- BiCuTh [P6₃/mmc]: r2SCAN+rVV10 density 11.50 g/cm³, cohesive energy 4.73 eV/atom, states at Fermi level 0.22 per eV per atom
- BaNbO2N [Pmc21]: a calculation of effective masses (r2SCAN on HSE06's structure, without spin-orbit coupling) mean hole mass 1.28 mₑ, density-of-states mass of the electrons 1.24 mₑ, electron mass in the lightest direction 0.71 mₑ, electron mass in the heaviest direction 2.90 mₑ, electrons' distance to the next band at their edge 0.34 eV, density-of-states mass of the holes 4.17 mₑ
- ordered In₀.₅Al₀.₅Sb [P4̄m2]: r2SCAN+rVV10 density 5.04 g/cm³, energy above competing phases 8 meV/atom, cohesive energy 3.21 eV/atom
- Hf5Se2S13 [P21/m]: HSE06+D3 calculated band gap 1.8 eV
- CaHAsO4 [P1]: r2SCAN meta-GGA volume 12 Å³/atom
- wurtzite-derived cadmium germanium nitride: r2SCAN meta-GGA density 6.74 g/cm³, energy above competing phases -7 meV/atom, cohesive energy 3.74 eV/atom
- BiK₅MoO₄ [P1̄]: r2SCAN meta-GGA net magnetic moment 0.0 μB/atom
- gallium arsenide (GaAs), temperature: 300, bands: hse06, carriers: electrons, doping: 19: phonons at Γ and the response to a field (r2SCAN) static permittivity, as AMSET was given it 13.6, polar phonon's effective energy 36 meV
- CaRhIn [Pnma]: r2SCAN meta-GGA volume 22 Å³/atom
- Au₂BaSe₂ [I4₁/amd]: r2SCAN meta-GGA (remark: without LO-TO splitting) highest zone-center phonon frequency 237 cm-1
- lithium tetrachlorozincate (Li₂ZnCl₄) [I4̄2m]: r2SCAN meta-GGA volume 23 Å³/atom; vs expt.: Li2ZnCl4 (Fd-3m): volume 19.77 Å³/atom (diffraction)
- Na2PtAsP [Cmcm]: DFT (PBE) net magnetic moment 0.0 μB/atom